{"compound": "ordered Ge0.5Si2.5N4", "space_group": "Pm", "system": "-2.4% biaxial strain in the (001) plane", "method": "HSE06@PBE", "theoretical band gap [eV]": 5.6}
{"compound": "diamond cubic Si", "space_group": "Fd-3m", "method": "HSE06", "theoretical band gap [eV]": 1.2, "expt.": "band gap = 1.11 eV (300 K)"}
{"compound": "tantalum oxide Ta2O5", "space_group": "Cmmm", "method": "PBE0@PBE", "theoretical band gap [eV]": 4.6, "expt.": "Ta2O5 (phase not stated): band gap = 4.0 eV"}
{"compound": "chlorargyrite (AgCl)", "system": "+1.5% biaxial strain in the (110) plane", "method": "GFN1-xTB (tight binding)", "theoretical band gap [eV]": 1.8, "expt.": "unstrained AgCl (rock-salt, Fm-3m): band gap = 3.2 eV (300 K, indirect)"}
{"compound": "lanthanum scandium yttrium oxide LaScY2O6", "space_group": "R3", "method": "PBE", "theoretical band gap [eV]": 4.3}
{"compound": "gallium iron oxide GaFeO3", "space_group": "R3c", "system": "on the lattice of InFeO3", "method": "SCAN", "theoretical band gap [eV]": 1.3, "expt.": "GaFeO3 (rhombohedral, R3c): band gap = 2.26 eV (film, nanostructure, UV-vis absorption)"}
{"compound": "cesium strontium fluoride CsSrF3", "space_group": "R-3c", "method": "LAK", "theoretical band gap [eV]": 7.0}
{"compound": "SiO2", "space_group": "C2", "system": "-2% biaxial strain in the (001) plane", "method": "HSE06@PBE", "theoretical band gap [eV]": 7.6, "expt.": "unstrained SiO2 (quartz, P3121): band gap = 9.0 eV (approximate)"}
{"compound": "half-Heusler HfPtGe", "method": "HSE06", "theoretical band gap [eV]": 1.6}
{"compound": "TeMoO6", "space_group": "P4/mmm", "method": "PBEsol+U", "theoretical band gap [eV]": 0.0}
{"compound": "CO2", "space_group": "P6_222", "method": "HSE06@PBE", "theoretical band gap [eV]": 8.6}
{"compound": "scandium bismuth iron oxide ScBi2FeO6", "space_group": "R3", "system": "+2% biaxial strain in the (0001) plane", "method": "HSEsol", "remark": "not the ground state; doubtful: the step to a band edge, which was taken from another method's bands, may not hold here", "theoretical band gap [eV]": 3.4}